[GGA-PBEsol] rock-salt SnTe: GH = 30.92 GPa, isotropic Young's modulus in the Voigt–Reuss–Hill (VRH) scheme = 76.21 GPa, single-crystal elastic constant C11 = 137.2 GPa, single-crystal elastic constant C12 = 2.61 GPa, single-crystal elastic constant C44 = 17.26 GPa, VRH Poisson's ratio = 0.232; vs experiment: shear modulus = 20.8 GPa (isotropic average of measured elastic constants), Young's modulus = 51.2 GPa (ultrasonic pulse echo), C11 = 109.3 GPa (cubic, 293 K), C12 = 7.5 GPa (298 K), C44 = 9.69 GPa (298 K), Poisson's ratio = 0.267 (isotropic average of measured elastic constants)
[r2SCAN+rVV10] RuGa (P4/mmm), at 3 GPa: DOS near EF (about ±0.2 eV) = 0.867 states/eV per atom, average Fermi velocity = 4.900 10⁵ m/s